Computed values

Compound & Symmetry & Case & Method & Remark & Result & lab value \\
\hline
alpha-Co & P6$_3$/mmc & - & DFT-r2SCAN & - & maximum on-site magnetic moment 1.89 μ_B; net magnetization 1.92 T; abs(P(E$_F$)) 68 %; energy change from FM to the most stable non-FM ordering 140 meV per magnetic atom & ordered moment 1.71 μB (powder, for Co), saturation magnetisation 1.817 T (low-temperature limit) \\
SrRh6B4 & P6/mmm & - & DFT-r2SCAN & - & absolute ratio of negative- to positive-Grüneisen mode contributions to thermal expansion at room temperature, calculated with r²SCAN 0.00 %; mean linear thermal expansion coefficient at room temperature within the full quasi-harmonic approximation (r2SCAN) 8.2 ppm/K & - \\
Hf4BN3 & Pm-3m & - & DFT-r2SCAN & - & E$_f$ -1.67 eV per atom & - \\
monoclinic Mn$_2$Sn$_3$O$_8$ & C2/m & - & PBEsol+DMFT at 600 K with no U on the anions & - & photon energy at α = 5 × 10⁴ cm⁻¹ for an insulator in DMFT 3.0 eV; optical absorption coefficient α at λ = 633 nm (DMFT) 1.2 per μm; reflectance at a wavelength of 633 nm from dynamical mean-field theory 13 %; E$_g$ (paramagnetic, DMFT optics) 1.1 eV; α$_{sol}$ (200 nm insulator film, DMFT) 21 % & - \\
chalcopyrite AgGaS$_2$ & I$\bar{4}$2d & carriers: electrons & DFT-HSE06 & - & minimum vertical separation between the two lowest conduction bands near the CBM (HSE06, up to 5 eV) 1.38 eV & - \\
wurtzite AlN & P63mc & - & r2SCAN, of the electrons alone, at long wavelengths & - & birefringence 0.047; index of refraction (n) 2.050 & refractive index 2.15 (at 413.3 nm) \\
K2AlF5 & P4/mmm & - & DFT-HSE06 & - & calculated smallest direct gap 8.70 eV & - \\
cubic Ga$_8$SbAs$_7$ & F$\bar{4}$3m & - & DFT-r2SCAN & - & lattice thermal conductivity κ$_a$ at room temperature from r2SCAN BTE calculations 27.86 W/(m K); r2SCAN lattice thermal conductivity κ$_L$ in the b direction at room temperature from the phonon Boltzmann equation 27.86 W/(m K); lattice thermal conductivity along the c axis at room temperature (BTE, r2SCAN) 27.86 W/(m K); mean free path above which phonons carry half of the heat at room temperature (Boltzmann transport, r²SCAN) 245.5 nm; direction-averaged phonon thermal conductivity of the isotopically pure crystal at room temperature from the Boltzmann transport equation with r2SCAN 28.38 W/(m K); τ$_{4ph}$⁻¹/τ$_{tot}$⁻¹ for heat-carrying modes (r2SCAN-BTE, T = 300 K) 9.3 % & - \\
γ-In$_2$Se$_3$ & - & - & DFT-r2SCAN & - & V/N 29.9 Å3/atom & volume 28.22 Å³/atom (diffraction) \\
Ag2Ga2Te3S & C2 & - & AMSET without the carriers' screening of phonons (r2SCAN's bands fitted to HSE06's, with spin-orbit coupling) & - & relative contribution of polar optical phonons to hole scattering in the pure crystal at 600 K 94 %; p-type power factor anisotropy at 600 K (AMSET, best-axis peak over worst-axis value at the same doping) 1.7; AMSET best-axis power factor S²σ at optimal hole doping at 600 K 13.9 μW/(cm K²); σ (p = 10¹⁹ cm⁻³, 600 K, AMSET) 41 S/cm; μ$_h$ (p = 10¹⁹ cm⁻³, 600 K, AMSET) 25 cm²/(V s) & - \\
orthorhombic Sc$_3$SiSe$_2$ & Immm & - & phonons alone in r2SCAN, at 300 K & - & mean free path of conduction electrons at room temperature with the r2SCAN meta-GGA 10.5 nm & - \\
tetragonal MgGa$_2$S$_4$ & I$\bar{4}$ & - & DFT-HSE06 & - & calculated bandgap 3.97 eV & - \\
PbLu2Se4 & Pnma & - & r2SCAN, of the electrons alone, at long wavelengths & - & index of refraction (n) 2.871; birefringence 0.019 & - \\
monoclinic Fe$_5$Ga$_2$Si(100) slab & C2/m & - & DFT-r2SCAN & - & workfunction 4.13 eV & - \\
hexagonal BaGa$_{12}$O$_{19}$ & P6$_3$mc & - & DFT-r2SCAN & - & bulk modulus K 186 GPa & - \\
skippenite (Bi$_2$TeSe$_2$) & R$\bar{3}$m & - & Boltzmann equation in r2SCAN+rVV10 & - & relative coherence contribution to the lattice thermal conductivity at room temperature (BTE, r2SCAN) 7.05 %; lattice thermal conductivity anisotropy ratio κ$_{max}$/κ$_{min}$ at room temperature (BTE, r2SCAN) 2.76; vdW-corrected r2SCAN phonon thermal conductivity κ$_{ph}$ in the direction of poorest heat conduction at room temperature 0.79 W/(m K); mean relative phonon linewidth at room temperature (dispersion-corrected r2SCAN) 3.4 %; directionally averaged lattice thermal conductivity κ$_L$ at room temperature from the r2SCAN phonon BTE 1.71 W/(m K) & thermal conductivity 1.45 W/(m K) (n-type) \\
Li3Ni4TiO8 & C2/m & - & DFT-r2SCAN & - & width of the photon-energy interval showing hyperbolic behaviour 0.09 eV; C* 10; perceptual lightness L* 52; color coordinate a* -2; b* -9; minimum ħω_p over polarizations 0.76 eV & - \\
tetragonal Mg$_2$CdZn$_2$S$_5$ & I$\bar{4}$m2 & - & DFT-r2SCAN & - & calculated density 3.43 g/cc; decomposition energy (negative if stable) 26 meV atom⁻¹; cohesive energy 3.42 eV per atom & - \\
orthorhombic LaY$_2$OsSi$_2$ & Pnma & - & DFT-r2SCAN & - & bulk modulus K 72 GPa & - \\
NbW3Mo2 & Imma & (001) surface & DFT-r2SCAN & - & surface energy 3.15 J/m² & - \\
Ca3Al3N5 & P-1 & - & DFT-HSE06 & - & E$_f$ -1.24 eV per atom & - \\
maslovite (BiPtTe) & - & (100) facet & r2SCAN+rVV10 & - & workfunction 4.44 eV & - \\
Sr4CoSbO8 & Cmmm & - & r2SCAN+U+rVV10 & - & magnetic moment per atom 0.00 Bohr magnetons per atom & - \\
tetragonal ZnInGaTe$_4$ & I$\bar{4}$ & gap: own, wavelength: 589, thickness: 500 & r2SCAN with independent particles and r2SCANh's gap, at long wavelengths & - & n(0) (IPA) 2.89; Δn(ω→0) in the IPA 0.043 & - \\
GeSi7 & I-43m & - & DFT-r2SCAN & - & E$_f$ 0.00 eV per atom & - \\
trigonal BaZnO$_2$ & P3$_1$21 & - & an optimally tuned hybrid (PBE-based, with a spin-orbit correction) & - & excess of the minimum direct energy gap over E$_g$ as predicted by the optimally tuned hybrid 0.02 eV & - \\
triclinic Na$_2$Cu$_5$Si$_4$O$_{14}$ & P$\bar{1}$ & - & r2SCAN+U & without LO-TO splitting & top zone-centre optical mode 1030 cm-1 & - \\
tetragonal Sr$_2$GaNbO$_6$ & I4/m & - & DFT-r2SCAN & - & magnetic moment per atom 0.00 Bohr magnetons per atom & - \\
orthorhombic LiNiSnO$_4$ & Imma & temperature: 300 & Boltzmann equation in r2SCAN+U & without scattering by spins & average lattice thermal conductivity at room temperature (r2SCAN+U) 10.66 W/(m K); lowest directional κ$_L$ at room temperature (r2SCAN+U, phonon BTE) 9.02 W/(m K); ratio of κ$_{ph}$ along the most conductive direction to that along the least conductive (300 K, Boltzmann equation, r²SCAN+U) 1.39 & - \\
rhombohedral LaAlO$_3$ & R$\bar{3}$c & - & r2SCAN0 & - & V/N 10.7 Å3/atom & volume 11.05 Å³/atom (diffraction) \\
triclinic Cu$_9$(PO$_4$)$_8$ & P$\bar{1}$ & - & r2SCAN+U & - & bulk modulus K 53 GPa & - \\
orthorhombic TaCuAl & Amm2 & - & Meep, on r2SCAN & - & polarization extinction ratio (PER) of the wire grid at 365 nm 26.2 dB; wire-grid polarizer transmittance at 365 nm 65 % & - \\